Transverse speed of sound: theory against experiment

### orthorhombic ZnSb
| source | value | notes |
|---|---|---|
| experiment | 2.25 km/s | at room temperature, from ultrasonic elastic constants |
| r²SCAN | 2.35 km/s | calculated |
| vdW-DF2 | 1.52 km/s | calculated |
| LDA | 2.27 km/s | calculated |
| PBE | 2.14 km/s | calculated |
| r2SCAN+rVV10 | 2.36 km/s | calculated |
| PBEsol | 2.2 km/s | calculated |
| SCAN | 2.27 km/s | calculated |
| RPBE | 2.1 km/s | calculated |

### rock-salt TiC
| source | value | notes |
|---|---|---|
| experiment | 6.1 km/s | ceramic, 96% dense, pulse-echo ultrasonic |
| PET-MAD-S 1.6 (machine-learned potential) | 6.053 km/s | calculated |
| AM05 | 6.15 km/s | calculated |
| PBEsol | 6.155 km/s | calculated |
| GFN1-xTB (tight binding) | 5.262 km/s | calculated |
| r²SCAN | 6.283 km/s | calculated |
| LDA | 6.216 km/s | calculated |
| rVV10 | 6.024 km/s | calculated |
| PBE | 6.072 km/s | calculated |

### hcp Y (P63/mmc)
| source | value | notes |
|---|---|---|
| experiment | 2.52 km/s | - |
| experiment | 2.38 km/s | 293 K |
| experiment | 2420 m/s, or 2.42 km/s | α |
| PBE | 2.397 km/s | calculated |
| PET-MAD-S 1.6 (machine-learned potential) | 2.271 km/s | calculated |
| MACE-MPA-0 (machine-learned potential) | 2.281 km/s | calculated |
| vdW-DF2 | 2.28 km/s | calculated |
| vdW-DF3-opt2 | 2.21 km/s | calculated |
| r²SCAN | 2.388 km/s | calculated |
| LDA | 2.27 km/s | calculated |
| PBEsol | 2.381 km/s | calculated |

### Zr2Co (I4/mcm)
| source | value | notes |
|---|---|---|
| experiment | 1.736 km/s | tetragonal CuAl2-type, 300 K, ultrasonic sound velocity |
| r²SCAN | 1.98 km/s | calculated |

### alpha-Ti2O3
| source | value | notes |
|---|---|---|
| experiment | 4.529 km/s | α-Al2O3 type, 300 K, Hill average of single-crystal constants, ultrasonic pulse |
| experiment | 4.543 km/s | α-Al2O3 type, 296 K, Hill average of single-crystal constants, ultrasonic pulse |
| MACE-MPA-0 (machine-learned potential) | 3.284 km/s | calculated |
| LDA | 4.38 km/s | calculated |
| r2SCAN+U | 4.05 km/s | calculated |
| revPBE | 4.37 km/s | calculated |
| BLYP | 4.41 km/s | calculated |
| PBEsol | 4.36 km/s | calculated |
| r²SCAN | 4.58 km/s | calculated |
| PBE | 4.37 km/s | calculated |

### RbCdF3 (Pm-3m)
| source | value | notes |
|---|---|---|
| experiment | 2.274 km/s | perovskite (cubic), 298 K, Hill average from single-crystal constants, ultrasonic pulse |
| RPBE | 2.021 km/s | calculated |
| PBE | 2.216 km/s | calculated |
| SevenNet-0 (machine-learned potential) | 2.189 km/s | calculated |

### beta-Sn (I41/amd)
| source | value | notes |
|---|---|---|
| experiment | 1594 m/s, or 1.594 km/s | 293 K |
| r²SCAN | 1.89 km/s | calculated |

### CaSO4 (Cmcm)
| source | value | notes |
|---|---|---|
| experiment | 3.126 km/s | anhydrite |
| experiment | 3.37 km/s | anhydrite, isotropic polycrystalline average |
| PBEsol | 3.117 km/s | calculated |

### diopside (CaMgSi2O6) (C2/c)
| source | value | notes |
|---|---|---|
| experiment | 4390 m/s, or 4.39 km/s | diopside, isotropic average, natural mineral |
| experiment | 4380 m/s, or 4.38 km/s | diopside, isotropic Voigt-Reuss-Hill average from single-crystal elastic constants |
| experiment | 4520 m/s, or 4.52 km/s | diopside, isotropic Voigt-Reuss-Hill average from single-crystal elastic constants |
| experiment | 4.44 km/s | diopside |
| r²SCAN | 4.74 km/s | calculated |
| r2SCAN, from the elastic constants | 4.74 km/s | calculated |

### Li (Im-3m)
| source | value | notes |
|---|---|---|
| experiment | 2820 m/s, or 2.82 km/s | β (bcc, A2) |
| r²SCAN | 2.88 km/s | calculated |

### rock-salt LiI
| source | value | notes |
|---|---|---|
| experiment | 1.609 km/s | NaCl structure, polycrystal, derived from elastic constants and density, VRH average |
| PBEsol | 1.866 km/s | calculated |
| MACE-MPA-0 (machine-learned potential) | 1.74 km/s | calculated |
| SCAN | 1.876 km/s | calculated |
| PET-OMAD-S (machine-learned potential) | 1.859 km/s | calculated |
| PBE | 1.748 km/s | calculated |
| PBE+D3(BJ) | 1.967 km/s | calculated |
| r²SCAN | 1.835 km/s | calculated |
| LDA | 1.942 km/s | calculated |

### LiGaO2 (Pna21)
| source | value | notes |
|---|---|---|
| experiment | 3500 m/s, or 3.5 km/s | orthorhombic, class 2mm, piezoelectrically stiffened shear mode v4D |
| SevenNet-0+D3(BJ) (machine-learned potential) | 3.144 km/s | calculated |
| PBEsol | 3.338 km/s | calculated |
| r2SCAN, from the elastic constants | 3.46 km/s | calculated |
| r²SCAN | 3.46 km/s | calculated |